Computed values

Compound & Symmetry & Case & Method & Remark & Result & experiment \\
\hline
B19 WIr & - & +2.4% uniaxial strain along [001], other dimensions held & HSE06 & doubtful & Fermi-surface average of vF 6.220 10⁵ m/s & - \\
BeMg3S2Se2 & R3m & - & r2SCAN+rVV10 & doubtful: it includes the strain energy of another functional's geometry & ΔEf -1.34 eV atom⁻¹ & - \\
tetrataenite (NiFe) & - & +6.75% shear strain between [001] and [110] & r2SCAN & - & magnetization M 1.77 μB per atom & unstrained Fe0.5Ni0.5 (alloy, Fm-3m): saturation moment per atom 1.65 μB (magnetisation) \\
Y4LaSb5 & I4/m & - & r2SCAN & - & ΔEf -1.42 eV atom⁻¹ & - \\
La2Pd3PtAgGa3 & Cm & -2% biaxial strain in the (001) plane & r2SCAN & doubtful: it relaxed to a cell whose proportions differ from the given one's by over 8% & density of states N(E) averaged over approximately EF ± 0.4 eV 0.549 states/eV per atom; strain energy 3.144 meV/atom; mean in-plane stress (negative in compression) -0.582 GPa & - \\
Zr8Cr & I4/mmm & - & MACE-MPA-0 (machine-learned potential) & - & mean atomic volume 22.2 Å3/atom & - \\
IrCo3Ag & R3m & - & MACE-MPA-0 (machine-learned potential) & - & ΔEf 0.22 eV atom⁻¹ & - \\
Ti2Ni3 & Cmcm & +3% uniaxial strain along [100] & r2SCAN & - & mean atomic volume 12.8 Å3/atom & - \\